InGa2Al2As5 (space group Cm) by r²SCAN → a-axis length 13.48 Å, b 4.069 Å, unit-cell edge length c 9.976 Å, theoretical density 4.758 g/cm3, ⟨dNN⟩ 2.470 Å, β (conventional cell) 119.4 degrees
Ga2SeS (space group #187), [1-100] axis strained uniaxially by -1% by PBE+D3(BJ) → a-axis length 3.667 Å, unit-cell edge length c 15.74 Å, theoretical density 4.510 g/cm3, ⟨dNN⟩ 2.410 Å, distance from sulfur to the closest atom in its first coordination shell 2.371 Å, largest S–ligand distance in the first coordination shell 2.378 Å
Ti4FeIr2Co (space group #166) by PBEsol → a-axis length 4.269 Å, unit-cell edge length c 20.92 Å, theoretical density 10.42 g/cm3, ⟨dNN⟩ 2.607 Å
TiMoS2Te2 (space group #156) by PBE+D3(BJ) → a-axis length 3.395 Å, unit-cell edge length c 12.77 Å, theoretical density 6.035 g/cm3, ⟨dNN⟩ 2.521 Å
Al5P3As2 (space group I-4m2) by PBEsol → a-axis length 3.930 Å, unit-cell edge length c 27.73 Å, theoretical density 2.929 g/cm3, ⟨dNN⟩ 2.394 Å
K2TaNbO6 (space group #123), at 10 GPa by PBE → a-axis length 3.959 Å, unit-cell edge length c 7.916 Å, theoretical density 5.998 g/cm3, ⟨dNN⟩ 2.139 Å
HfTiN2 (space group #187) by PBE → a-axis length 3.064 Å, unit-cell edge length c 5.292 Å, theoretical density 9.820 g/cm3, ⟨dNN⟩ 2.194 Å
Ti7CN6 (space group #166), [0001] axis strained uniaxially by -2.4% by PBE → a-axis length 3.032 Å, unit-cell edge length c 50.44 Å, theoretical density 5.349 g/cm3, ⟨dNN⟩ 2.118 Å, distance from nitrogen to the closest atom in its first coordination shell 2.115 Å, largest N–ligand distance in the first coordination shell 2.148 Å
La11Co4Tl4In5 (space group #65) by PBE → a-axis length 15.22 Å, b 22.71 Å, unit-cell edge length c 3.822 Å
ZrMoN2 (space group P-3m1), P-3m1 order with 25% unlike pairs by PBEsol → a-axis length 2.937 Å, unit-cell edge length c 5.803 Å, theoretical density 8.241 g/cm3, ⟨dNN⟩ 2.206 Å
TaMoS2Se2 (space group #156) by PBE+D3(BJ) → a-axis length 3.290 Å, unit-cell edge length c 12.32 Å, theoretical density 7.176 g/cm3, ⟨dNN⟩ 2.477 Å, distance from selenium to the closest atom in its first coordination shell 2.540 Å, largest Se–ligand distance in the first coordination shell 2.581 Å
IrCuAl6 (space group #187), at 2.5 GPa by PBE → a-axis length 4.310 Å, unit-cell edge length c 7.610 Å, theoretical density 5.664 g/cm3, ⟨dNN⟩ 2.489 Å, distance from iridium to the closest atom in its first coordination shell 2.488 Å, largest Ir–ligand distance in the first coordination shell 2.820 Å
Ge4TeSe3 (space group R3m), at 8 GPa by PBEsol → a-axis length 7.720 Å, unit-cell edge length c 9.484 Å, theoretical density 6.667 g/cm3, ⟨dNN⟩ 2.670 Å, distance from germanium to the closest atom in its first coordination shell 2.661 Å, largest Ge–ligand distance in the first coordination shell 2.808 Å
WGa2B2 (space group #44), (100) plane strained biaxially by -0.8% by PBE → a-axis length 3.256 Å, b 7.054 Å, unit-cell edge length c 5.538 Å, theoretical density 9.007 g/cm3, ⟨dNN⟩ 2.045 Å, distance from boron to the closest atom in its first coordination shell 1.705 Å
KLaZr2O6 (space group #121), (001) plane strained biaxially by +0.8% by PBE → a-axis length 5.826 Å, unit-cell edge length c 8.414 Å, theoretical density 5.308 g/cm3, ⟨dNN⟩ 2.218 Å, distance from zirconium to the closest atom in its first coordination shell 2.103 Å, largest Zr–ligand distance in the first coordination shell 2.127 Å
D023 ZrAl3 by PBEsol → a-axis length 3.985 Å, unit-cell edge length c 17.18 Å, theoretical density 4.192 g/cm3, ⟨dNN⟩ 2.819 Å, distance from aluminum to the closest atom in its first coordination shell 2.818 Å, largest Al–ligand distance in the first coordination shell 3.009 Å [lab value: a = 4.014, c = 17.315 Å (powder X-ray diffraction), density = 4.098 g/cm³ (X-ray density)]
TiTaCo2Al8 (space group Imm2), +1% biaxial strain in the (001) plane by PBEsol → a-axis length 4.091 Å, b 6.904 Å, unit-cell edge length c 12.27 Å, theoretical density 5.393 g/cm3, ⟨dNN⟩ 2.591 Å, distance from titanium to the closest atom in its first coordination shell 2.645 Å
Y4MgZnSe8 (space group F-43m) by PBE → a-axis length 11.61 Å, theoretical density 4.577 g/cm3, ⟨dNN⟩ 2.654 Å, distance from magnesium to the closest atom in its first coordination shell 2.603 Å, largest Mg–ligand distance in the first coordination shell 2.603 Å
Sc2InN3 (space group #71), [010] axis strained uniaxially by -2% by PBE → a-axis length 3.271 Å, b 4.497 Å, unit-cell edge length c 9.750 Å, theoretical density 5.714 g/cm3, ⟨dNN⟩ 2.238 Å, distance from indium to the closest atom in its first coordination shell 2.248 Å
spinel ZnCr2Se4 by PBE → a-axis length 10.59 Å, theoretical density 5.424 g/cm3, ⟨dNN⟩ 2.502 Å [lab value: a = 10.44 Å (spinel), density = 5.55 g/cm³ (spinel, X-ray)]
Cs2Au2Br5Cl (space group Fmm2) by PBE → a-axis length 11.13 Å, b 11.80 Å, unit-cell edge length c 11.20 Å, theoretical density 4.941 g/cm3, ⟨dNN⟩ 2.758 Å
LuVHg (space group #42), (010) plane strained biaxially by -2% by PBEsol → a-axis length 4.868 Å, b 5.027 Å, unit-cell edge length c 9.631 Å, theoretical density 12.02 g/cm3, ⟨dNN⟩ 2.870 Å, distance from lutetium to the closest atom in its first coordination shell 2.917 Å
Li2Co3F8 (space group #166), at 2 GPa by rev-vdW-DF2 → a-axis length 5.798 Å, unit-cell edge length c 14.80 Å, theoretical density 3.962 g/cm3, ⟨dNN⟩ 1.993 Å, distance from cobalt to the closest atom in its first coordination shell 2.024 Å, largest Co–ligand distance in the first coordination shell 2.026 Å
Sc4InN5 (space group R-3m) by PBEsol → a-axis length 3.198 Å, unit-cell edge length c 38.85 Å, theoretical density 5.280 g/cm3, ⟨dNN⟩ 2.244 Å
InGa3Al2P6 (space group #8), (100) plane strained biaxially by +2.4% by PBE → a-axis length 20.37 Å, b 4.039 Å, unit-cell edge length c 6.996 Å, theoretical density 3.463 g/cm3, ⟨dNN⟩ 2.406 Å, distance from aluminum to the closest atom in its first coordination shell 2.378 Å
NaBe4VO7 (space group #186) by PBE+U → a-axis length 5.384 Å, unit-cell edge length c 8.780 Å
orthorhombic ZnSb (space group #61), at 4 GPa by PBEsol → a-axis length 6.021 Å, b 7.544 Å, unit-cell edge length c 7.889 Å, theoretical density 6.937 g/cm3, ⟨dNN⟩ 2.585 Å, distance from antimony to the closest atom in its first coordination shell 2.585 Å [lab value: ZnSb (orthorhombic ZnSb, Pbca): a = 6.205, b = 7.746, c = 8.103 Å (300 K, powder XRD, on the paper's own axes); ZnSb (orthorhombic, Pbca) at ambient pressure: density = 6.33 g/cm³ (298 K)]
MgZn4S5 (space group #160), (0001) plane strained biaxially by -1.5% by PBE → a-axis length 3.824 Å, unit-cell edge length c 48.11 Å, theoretical density 3.647 g/cm3, ⟨dNN⟩ 2.355 Å, distance from sulfur to the closest atom in its first coordination shell 2.349 Å, largest S–ligand distance in the first coordination shell 2.469 Å
Sr2CaGa3Ge3H3 (space group R3) by PBEsol → a-axis length 7.213 Å, unit-cell edge length c 14.41 Å, theoretical density 4.952 g/cm3
RuCo3Si8 (space group #166), at 6 GPa by r²SCAN → a-axis length 3.718 Å, unit-cell edge length c 38.19 Å, theoretical density 5.476 g/cm3, ⟨dNN⟩ 2.269 Å, distance from silicon to the closest atom in its first coordination shell 2.215 Å, largest Si–ligand distance in the first coordination shell 2.663 Å
RuAl2 (space group #139), (001) plane strained biaxially by -0.5% by PBEsol → a-axis length 3.111 Å, unit-cell edge length c 8.464 Å, theoretical density 6.284 g/cm3, ⟨dNN⟩ 2.579 Å, distance from ruthenium to the closest atom in its first coordination shell 2.579 Å, largest Ru–ligand distance in the first coordination shell 3.111 Å [lab value: unstrained RuAl2 (Fddd): density = 6.206 g/cm³ (X-ray)]
Au3CuSn4 (space group #10), [001] axis strained uniaxially by +1.5% by r²SCAN → a-axis length 5.448 Å, b 4.276 Å, unit-cell edge length c 7.553 Å, theoretical density 10.66 g/cm3, ⟨dNN⟩ 2.743 Å, distance from gold to the closest atom in its first coordination shell 2.724 Å